{"formula": "Rh5CoAl6", "sg": "Cmmm, no. 65", "xc": "PET-OMat-S (machine-learned potential)", "Hill-averaged shear modulus G_H [GPa]": 91.01, "Young's modulus E in the Hill approximation [GPa]": 234.7, "ν_VRH": 0.289, "polycrystalline longitudinal sound velocity [km s⁻¹]": 6.318, "transverse elastic wave velocity in the polycrystal [km s⁻¹]": 3.439, "Debye temperature from elastic wave velocities [K]": 483.0}
{"formula": "SnRuSe4", "sg": "Cmmm, no. 65", "case": "constrained to the PbRuSe4 lattice", "xc": "DFT (PBE)", "net magnetization [μ_B/atom]": 0.00}
{"formula": "CaCo9Cd2", "sg": "P4/mbm, no. 127", "xc": "DFT (PBE)", "a [angstrom]": 8.211, "lattice constant c [angstrom]": 4.947}
{"formula": "Ba2HgAl2O6", "sg": "R-3m, no. 166", "xc": "HSE06@PBE", "computed direct band gap [eV]": 2.531}
{"formula": "chromium vanadate (CrVO4)", "sg": "Cmmm, no. 65", "case": "initial structure: P2/m", "xc": "DFT (PBE)", "net magnetization [μ_B/atom]": 0.50}
{"formula": "Al4PAs2Sb", "sg": "Pmm2, no. 25", "case": "[001] axis strained uniaxially by -0.5%", "xc": "DFT (PBEsol)", "computed direct band gap [eV]": 0.844}
{"formula": "Pb2SeTe", "sg": "P4mm, no. 99", "case": "+1% strain along [001], no Poisson relaxation", "xc": "GFN1-xTB (tight binding)", "strain energy [meV/atom]": 0.461, "uniaxial stress σ (positive in tension) [GPa]": 0.496}
{"formula": "Nb2WCrN4", "sg": "Amm2", "xc": "PET-OMat-S (machine-learned potential)", "atomic volume [Å3/atom]": 10.3}
{"formula": "GeSi3", "sg": "P-6m2, no. 187", "xc": "DFT (PBEsol)", "computed direct band gap [eV]": 0.642}
{"formula": "alpha-tin monoselenide", "sg": "Pnma, no. 62", "xc": "rVV10", "K_0 [GPa]": 29, "lab value": "bulk modulus = 31 GPa (isothermal)"}
{"formula": "IrCo2NiAl4", "sg": "Pmmm, no. 47", "case": "(001) in-plane biaxial strain of -2.25%, no out-of-plane cell relaxation", "xc": "DFT (PBE)", "density of states within about 0.2 eV of the Fermi energy [states/eV per atom]": 0.437, "degree of spin polarisation around E_F [%]": 12.63, "maximum site-projected spin moment [μB]": 0.249}
{"formula": "HfTa2Nb2N5", "sg": "I4/mmm", "case": "I4mm order with 0% unlike pairs", "xc": "PET-OMat-S (machine-learned potential)", "atomic volume [Å3/atom]": 11.1}
{"formula": "rutile NiF2", "sg": "P42/mnm", "xc": "DFT-LDA", "computed band gap [eV]": 0.73, "lab value": "band gap = 9.0 eV"}
{"formula": "CdMnS2", "sg": "Cm, no. 8", "case": "[010] axis strained uniaxially by -1.6%", "xc": "PET-OMat-S (machine-learned potential)", "atomic volume [Å3/atom]": 24.0}
{"formula": "antimony tribromide (SbBr3)", "sg": "C2/m, no. 12", "xc": "PET-MAD-S 1.6+D3(BJ) (machine-learned potential)", "lowest zone-center optical phonon frequency (negative if imaginary) [cm⁻¹]": -40.78}
{"formula": "Na2Ca2AsSb", "sg": "P4mm, no. 99", "xc": "DFT (PBEsol)", "remark": "doubtful: it includes the strain energy of another functional's geometry", "E_f [eV atom⁻¹]": -0.69}
{"formula": "PbCd5S3Se3", "sg": "Cm, no. 8", "xc": "DFT (PBEsol)", "a [angstrom]": 15.41, "b lattice parameter [angstrom]": 4.279, "lattice constant c [angstrom]": 10.29, "theoretical density [g/cm^3]": 5.508, "nearest-neighbor distance averaged over all atoms [angstrom]": 2.571, "interaxial angle β in the conventional cell [°]": 101.6}
{"formula": "InGaAl3P5", "sg": "Imm2, no. 44", "xc": "DFT (PBEsol)", "reciprocal of the direction-averaged inverse hole effective mass [m_e]": 0.305}
{"formula": "FePtNi6", "sg": "Fm-3m, no. 225", "case": "(111) in-plane biaxial strain of -2%", "xc": "MACE-MPA-0 (machine-learned potential)", "atomic volume [Å3/atom]": 11.5}
{"formula": "BaIrAgIn2", "sg": "I4mm", "xc": "DFT (PBEsol)", "a [angstrom]": 4.540, "lattice constant c [angstrom]": 11.85, "theoretical density [g/cm^3]": 9.071, "nearest-neighbor distance averaged over all atoms [angstrom]": 2.846}
{"formula": "In2SbBi", "sg": "P4mm, no. 99", "case": "(110) in-plane biaxial strain of -1.2%", "xc": "PBE+D3(BJ)", "atomic volume [Å3/atom]": 28.1}
{"formula": "CoTe", "sg": "P63/mmc", "case": "on the lattice of CrTe", "xc": "r2SCAN meta-GGA", "nearest-neighbor distance averaged over all atoms [angstrom]": 2.877, "Co-site bond length averaged over the 8 nearest neighbours [angstrom]": 2.962}
{"formula": "Ga2AlP3", "sg": "P3m1, no. 156", "case": "[0001] axis strained uniaxially by +1%", "xc": "PET-OMAD-S (machine-learned potential)", "strain energy [meV/atom]": 0.840, "uniaxial stress σ (positive in tension) [GPa]": 1.360}
{"formula": "Sn2S3Se", "sg": "Cm, no. 8", "case": "Cm ordered phase, 38% dissimilar pairs", "xc": "DFT-LDA", "atomic volume [Å3/atom]": 22.3}
{"formula": "Ba2PCl", "sg": "R-3m, no. 166", "xc": "DFT (PBEsol)", "remark": "doubtful", "average electronic part of the relative permittivity": 5.909, "n_avg (long-wavelength limit, mean over directions)": 2.431}
{"formula": "iron palladium (FePd)", "sg": "R-3m, no. 166", "xc": "DFT (PBE)", "density of states within about 0.2 eV of the Fermi energy [states/eV per atom]": 0.922, "degree of spin polarisation around E_F [%]": -68.79, "maximum site-projected spin moment [μB]": 2.974, "lab value": "FePd (P4/mmm): ordered moment = 3.01 μB (for Fe, extrapolated from room temperature to 0 K, by neutron diffraction)"}
{"formula": "SiSn", "sg": "Pm-3m", "xc": "PET-OMat-S (machine-learned potential)", "ΔE relative to Pm [meV/atom]": 318.2}
{"formula": "2H-tungsten ditelluride", "case": "[1-100] axis strained uniaxially by +1.5%", "xc": "rVV10", "remark": "without LO-TO splitting", "highest phonon wavenumber at q = 0 (without LO–TO splitting) [cm⁻¹]": 229}
{"formula": "BaSrRu2O6", "sg": "P4/mmm, no. 123", "case": "(100) in-plane biaxial strain of -1.5%", "xc": "DFT (PBEsol)", "atomic volume [Å3/atom]": 12.1}
{"formula": "molybdenum diselenide (MoSe2)", "case": "isolated sheet, both in-plane lattice constants changed by +2%", "xc": "r2SCAN meta-GGA", "lowest zone-center optical phonon frequency (negative if imaginary) [cm⁻¹]": 163.8}
{"formula": "Ge2BiSbTe5", "sg": "R3m, no. 160", "case": "(0001) in-plane biaxial strain of +1.6%", "xc": "DFT-LDA", "computed direct band gap [eV]": 0.297}
{"formula": "SnGeO2Te2", "sg": "Cmmm, no. 65", "xc": "SevenNet-0 (machine-learned potential)", "remark": "without LO-TO splitting", "highest phonon wavenumber at q = 0 (without LO–TO splitting) [cm⁻¹]": 542}